{"compound": "Sc₅Ti₄Pt₁₈", "space_group": "#216", "method": "r2SCAN", "remark": "the magnetic order is undecided", "largest atomic moment [μB]": 0.10, "magnetisation [T]": 0.01, "size of the spin polarisation at Fermi level [%]": 2}
{"compound": "CuCrO₄", "space_group": "#62", "method": "r2SCAN+rVV10", "largest atomic moment [μB]": 0.60, "magnetisation [T]": 0.00, "lead of parallel spins over the best other order [meV per magnetic atom]": -45}
{"compound": "TiAl", "space_group": "#166", "method": "r2SCAN", "remark": "the magnetic order is undecided", "largest atomic moment [μB]": 0.41, "magnetisation [T]": 0.00, "size of the spin polarisation at Fermi level [%]": 0.00, "lead of parallel spins over the best other order [meV per magnetic atom]": -1}
{"compound": "Co2(SeO3)F2", "space_group": "Pnma", "method": "r2SCAN+U", "largest atomic moment [μB]": 2.63, "magnetisation [T]": 0.00, "lead of parallel spins over the best other order [meV per magnetic atom]": -10}
{"compound": "Mn₃₁SbO₃₂", "space_group": "#8", "method": "r2SCAN+U", "remark": "the magnetic order is undecided", "largest atomic moment [μB]": 4.27, "magnetisation [T]": 0.08, "size of the spin polarisation at Fermi level [%]": 12, "lead of parallel spins over the best other order [meV per magnetic atom]": -50}
{"compound": "Ca₇BeV₄O₁₂", "space_group": "#156", "method": "HSE06", "largest atomic moment [μB]": 2.19, "magnetisation [T]": 0.00, "lead of parallel spins over the best other order [meV per magnetic atom]": -118}
{"compound": "Ba₂CuO₃", "space_group": "#71", "method": "r2SCAN+rVV10", "largest atomic moment [μB]": 0.41, "magnetisation [T]": 0.00, "lead of parallel spins over the best other order [meV per magnetic atom]": -51}
{"compound": "GdCuMg₁₄Se₁₆", "space_group": "#42", "method": "r2SCAN", "remark": "the magnetic order is undecided", "largest atomic moment [μB]": 6.97, "magnetisation [T]": 0.12, "lead of parallel spins over the best other order [meV per magnetic atom]": -0.4}
{"compound": "La2Cu(SeO3)4", "space_group": "P21/c", "method": "r2SCAN+U+rVV10", "largest atomic moment [μB]": 0.70, "magnetisation [T]": 0.00, "lead of parallel spins over the best other order [meV per magnetic atom]": -1}
{"compound": "RbFeAs₂O₇", "space_group": "#14", "method": "r2SCAN+U", "largest atomic moment [μB]": 4.04, "magnetisation [T]": 0.00, "lead of parallel spins over the best other order [meV per magnetic atom]": -13.2}
{"compound": "LiMnO₂", "space_group": "#88", "experiment": "LiMnO2 (Pmmn): ordered moment 3.69 μB (for Mn, 11 K, neutron powder diffraction)", "method": "r2SCAN+U", "largest atomic moment [μB]": 3.31, "magnetisation [T]": 0.00, "lead of parallel spins over the best other order [meV per magnetic atom]": -24}
{"compound": "CaCu₂O₃", "space_group": "#59", "experiment": "ordered moment 0.2 μB (for Cu)", "method": "r2SCAN+U", "largest atomic moment [μB]": 0.60, "magnetisation [T]": 0.00, "lead of parallel spins over the best other order [meV per magnetic atom]": -121}
{"compound": "TiNiSb", "space_group": "#216", "method": "r2SCAN", "largest atomic moment [μB]": 0.46, "magnetisation [T]": 0.00, "size of the spin polarisation at Fermi level [%]": 0.00, "lead of parallel spins over the best other order [meV per magnetic atom]": -10}
{"compound": "ThCo₂CAs", "space_group": "#63", "method": "r2SCAN", "largest atomic moment [μB]": 0.96, "magnetisation [T]": 0.00, "size of the spin polarisation at Fermi level [%]": 0.00, "lead of parallel spins over the best other order [meV per magnetic atom]": -13}
{"compound": "MnFe₅Ir₂", "space_group": "#123", "method": "r2SCAN", "largest atomic moment [μB]": 3.84, "magnetisation [T]": 1.25, "size of the spin polarisation at Fermi level [%]": 49, "lead of parallel spins over the best other order [meV per magnetic atom]": -8}
{"compound": "NiSiO₃", "space_group": "#148", "method": "r2SCAN", "largest atomic moment [μB]": 1.64, "magnetisation [T]": 0.00, "lead of parallel spins over the best other order [meV per magnetic atom]": -6}
{"compound": "Mg₇Hg₇ZnTcSe₈S₈", "space_group": "#6", "method": "r2SCAN+rVV10", "largest atomic moment [μB]": 3.12, "magnetisation [T]": 0.07}
{"compound": "CrVN₂", "space_group": "#187", "method": "r2SCAN", "largest atomic moment [μB]": 1.60, "magnetisation [T]": 0.00, "size of the spin polarisation at Fermi level [%]": 0.00, "lead of parallel spins over the best other order [meV per magnetic atom]": -99}
{"compound": "orthorhombic SrRuO₃", "experiment": "ordered moment 1.4 μB (for Ru, neutron powder diffraction), saturation magnetisation 0.2 T", "method": "r2SCAN", "largest atomic moment [μB]": 1.13, "magnetisation [T]": 0.38, "size of the spin polarisation at Fermi level [%]": 100, "lead of parallel spins over the best other order [meV per magnetic atom]": 81}
{"compound": "Mn₄FeGa₃", "space_group": "#123", "method": "r2SCAN", "largest atomic moment [μB]": 3.31, "magnetisation [T]": 1.64, "size of the spin polarisation at Fermi level [%]": 14, "lead of parallel spins over the best other order [meV per magnetic atom]": 27}
{"compound": "Pb₃Mn₂V₃O₁₂F", "space_group": "#176", "method": "r2SCAN", "largest atomic moment [μB]": 4.28, "magnetisation [T]": 0.00, "lead of parallel spins over the best other order [meV per magnetic atom]": -1}
{"compound": "GdIn6GaSe20", "space_group": "P2", "method": "r2SCAN+rVV10", "largest atomic moment [μB]": 6.98, "magnetisation [T]": 0.00, "lead of parallel spins over the best other order [meV per magnetic atom]": -1}
{"compound": "Y₉Mg₁₇", "space_group": "#65", "method": "r2SCAN", "remark": "the magnetic order is undecided", "largest atomic moment [μB]": 0.28, "magnetisation [T]": 0.03, "size of the spin polarisation at Fermi level [%]": 6, "lead of parallel spins over the best other order [meV per magnetic atom]": -1}
{"compound": "Ca4V9C19", "space_group": "Cmmm", "method": "r2SCAN", "remark": "the magnetic order is undecided", "largest atomic moment [μB]": 0.24, "magnetisation [T]": 0.05, "size of the spin polarisation at Fermi level [%]": 8, "lead of parallel spins over the best other order [meV per magnetic atom]": -1}